{"formula": "Li2MgHgN2", "sg": "R3m", "xc": "DFT (r2SCAN)", "mass per unit volume [g/cm^3]": 6.315, "mean NN distance [Å]": 2.166, "unit-cell edge length a [Å]": 3.573, "lattice parameter c [Å]": 19.03, "average distance from the Hg site to its 10 nearest neighbors [Å]": 2.529}
{"formula": "MnPtF6", "sg": "R-3", "xc": "DFT-LDA", "magnetic moment per atom [μB/atom]": 0.00}
{"formula": "10H-ZnS", "sg": "P6_3mc", "case": "(0001) biaxial strain, ε = -1.6%", "expt.": "unstrained ZnS (β (cubic)): band gap = 3.6 eV (direct)", "xc": "DFT-LDA", "theoretical band-gap energy [eV]": 2.09}
{"formula": "w-BN", "sg": "P6_3mc", "case": "[1-100], [11-20] shear strain component = +1.12%", "expt.": "unstrained BN (hexagonal, P63/mmc): highest zone-centre phonon = 1370 cm⁻¹ (Lorentz oscillator parameters from literature infrared data)", "xc": "DFT (PBEsol)", "remark": "without LO-TO splitting", "top zone-centre optical mode [cm⁻¹]": 1117}
{"formula": "Ti3Co2Ir3", "sg": "P-62m", "xc": "DFT (PBEsol)", "Voigt–Reuss–Hill shear modulus [GPa]": 86.59, "VRH Young's modulus [GPa]": 232.7, "elastic stiffness coefficient c11 [GPa]": 411.7, "elastic stiffness coefficient c12 [GPa]": 226.0, "elastic stiffness coefficient c13 [GPa]": 162.5, "elastic stiffness coefficient c33 [GPa]": 338.2}
{"formula": "rhombohedral LiN3", "sg": "R-3m", "expt.": "LiN3 (C2/m): bulk modulus = 19.1 GPa (equation of state)", "xc": "PET-OMat-S (machine-learned potential)", "remark": "doubtful: the cell is unstable against strain in DFT", "bulk modulus [GPa]": 33}
{"formula": "monoclinic Pt3Ni2", "sg": "C2/m", "case": "fixed Rh3Ni2 cell", "xc": "PET-OMat-S (machine-learned potential)", "lowest Γ-point phonon frequency excluding acoustic modes (imaginary reported as negative) [cm⁻¹]": 121.0}
{"formula": "LaLuCu2O2Se2", "sg": "P4mm", "case": "+2% biaxial strain in the (100) plane, other dimensions held", "xc": "r²SCAN+D4", "theoretical band-gap energy [eV]": 1.31}
{"formula": "tetragonal SrCaLa2Rh", "sg": "P4/mmm", "xc": "hybrid DFT (HSE06)", "lowest Γ-point phonon frequency excluding acoustic modes (imaginary reported as negative) [cm⁻¹]": 57.24}
{"formula": "tetragonal Ti4AgAl3", "sg": "I4/mmm", "case": "fixed Sc4AgAl3 cell", "xc": "PBEsol+DMFT", "maximum long-time d-shell magnetic moment in the paramagnetic phase [μB]": 0.492, "instantaneous d-shell moment (maximum over sites) [μB]": 1.734, "ratio of the quasiparticle effective mass to the band mass": 1.478}
{"formula": "monoclinic VZn2Ga", "sg": "C2/m", "xc": "hybrid DFT (HSE06)", "density of states N(E) averaged over approximately EF ± 0.4 eV [states/eV per atom]": 0.238}
{"formula": "trigonal Al4N3As", "sg": "P3m1", "case": "under 3 GPa pressure", "xc": "hybrid DFT (HSE06)", "theoretical band-gap energy [eV]": 0.00}
{"formula": "tetragonal Pd5SbGe", "sg": "P4/mmm", "xc": "DFT (r2SCAN)", "mean atomic volume [Å3/atom]": 16.2}
{"formula": "tetragonal Hf2PdAu3", "sg": "P4mm", "xc": "PET-OMAD-S (machine-learned potential)", "remark": "without LO-TO splitting", "top zone-centre optical mode [cm⁻¹]": 158}
{"formula": "hexagonal CdS", "case": "+1% axial strain in the [0001] direction", "expt.": "unstrained CdS (P63mc): volume = 25.12 Å³/atom (diffraction)", "xc": "DFT (r2SCAN)", "mean atomic volume [Å3/atom]": 25.5}
{"formula": "Heusler Ni2ZnGe", "xc": "SOGGA", "density of states N(E) averaged over approximately EF ± 0.2 eV [states/eV per atom]": 0.467, "mean Fermi speed [10⁵ m/s]": 6.467, "direction-averaged Drude plasma frequency [eV]": 6.827, "bulk resistivity × MFP, directional mean [10⁻¹⁶ Ω m²]": 7.123}
{"formula": "orthorhombic Hf3TiCN3", "sg": "Pmmm", "xc": "DFT (PBEsol)", "bulk modulus [GPa]": 272}
{"formula": "orthorhombic ordered TlOCl0.5I0.5", "sg": "Pmm2", "case": "(001) biaxial strain, ε = +3.6%", "xc": "r²SCAN+D3(BJ)", "lowest Γ-point phonon frequency excluding acoustic modes (imaginary reported as negative) [cm⁻¹]": 28.37}
{"formula": "orthorhombic HfSnO4", "sg": "Cmmm", "xc": "DFT (PBEsol)", "mean atomic volume [Å3/atom]": 12.4}
{"formula": "monoclinic CaClI", "sg": "C2/m", "xc": "PBE0", "theoretical band-gap energy [eV]": 6.28}
{"formula": "trigonal LaScPt2Ga2", "sg": "P-3m1", "xc": "DFT (r2SCAN)", "phonon-induced electrical resistivity parallel to the basal plane at 300 K [micro-ohm cm]": 34.76, "ρph(300 K) along c [micro-ohm cm]": 40.33, "λe-ph": 0.521, "electron mean free path at 300 K [nm]": 4.617}
{"formula": "rhombohedral ordered LaTe0.5S0.5", "sg": "R3m", "xc": "r²SCAN+SOC", "remark": "doubtful: the average over energy may be far from the value at the Fermi level itself, and can even change the other way", "density of states N(E) averaged over approximately EF ± 0.2 eV [states/eV per atom]": 0.184}
{"formula": "trigonal CuPd", "sg": "P3m1", "xc": "DFT (PBEsol)", "ρ0λ within the basal plane [10⁻¹⁶ Ω m²]": 6.481, "ρλ product along [001] [10⁻¹⁶ Ω m²]": 13.91}
{"formula": "cubic Ti2MoRu", "sg": "Fm-3m", "xc": "PBEsol+DMFT", "maximum long-time d-shell magnetic moment in the paramagnetic phase [μB]": 0.155, "instantaneous d-shell moment (maximum over sites) [μB]": 1.764, "ratio of the quasiparticle effective mass to the band mass": 1.135}